Computed values

- Sr₂ZrSnO₆ [I4/m, #87], Sc_Sr, 1 in 6: DFT-PBEsol (remark: doubtful: the cell, or its vacuum, may be too small for this result) mean dopant–neighbour distance over the 8 closest atoms 2.580 Å
- WC-type niobium nitride, (112̄0) slab, 7.4 Å film: RPBE average DOS within approximately ±0.2 eV of the Fermi level 0.557 states/eV per atom
- Cs₂Pd₂PtSe₄ [Fmmm, #69]: DFT-r2SCAN mean Pt–neighbor distance (4 nearest neighbors) 2.469 Å
- PtPdTe₂Se₂ [Pm, #6]: vdW-DF-cx average DOS within approximately ±0.2 eV of the Fermi level 0.432 states/eV per atom
- NiCuIn [P3m1, #156], (112̄0) slab, 8.7 Å film: DFT (LDA) average DOS within approximately ±0.2 eV of the Fermi level 0.594 states/eV per atom
- Tl₂CdGeTe₄ [I4̄2m, #121], (100) slab, 8.3 Å film: DFT-PBEsol EA 4.36 eV
- iron palladium (FePd) [R3̄m, #166], (112̄0) slab, 5.3 Å film: DFT-PBEsol mean nearest-neighbour (NN) spacing 2.487 Å, film thickness (nucleus to nucleus) 4.027 Å, minimum interatomic distance 2.408 Å
- CdGeI₄ [Pm, #6], freestanding sheet, 2 layers: HSE06@PBE (remark: doubtful: the step to a band edge, which was taken from another method's bands, may not hold here) EA 3.67 eV
- NaTl-type LiZn [Fd-3m]: DFT-PBE average DOS within approximately ±0.2 eV of the Fermi level 0.316 states/eV per atom, average band velocity magnitude at E_F 9.936 10⁵ m/s
- SiGeAsP, freestanding sheet: PET-OMat-S (machine-learned potential) enthalpy of mixing from the two-dimensional end members Ge₂AsP and Si₂AsP of the same structure type 5.858 meV atom⁻¹
- CZTSe (Cu₂ZnSnSe₄) [I4̄2m, #121]: DFT-PBE unit cell dimension a 5.771 Å, c 11.52 Å; vs lab value: a = 5.692 Å (polycrystal, powder X-ray diffraction)
- GeSi₃C₃Sn [P3m1, #156], Snᵢ×, 32-atom cell: DFT-PBE maximum host-atom displacement 3.445 Å
- hcp palladium [P6₃/mmc, #194], (101̄0) slab, 11.8 Å film: DFT-PBE workfunction 5.19 eV; vs lab value: Pd (fcc, Fm-3m): work function 5.12 eV
- RbBSe₃ [P2₁/c, #14], (001) slab, 8.9 Å film: DFT-r2SCAN EA 2.84 eV
- rubidium hexafluoroarsenate (RbAsF₆) [R3̄, #148], (112̄0) slab, 7.6 Å film: DFT-PBEsol EA 4.08 eV
- Fe₂Co₃Cu₃ [P4mm, #99], V_Fe× (next to 4 Co and 8 Cu), 32-atom cell, from the pure elements: DFT-r2SCAN (remark: doubtful: it includes the strain energy of another functional's geometry) ΔE_f 1.22 eV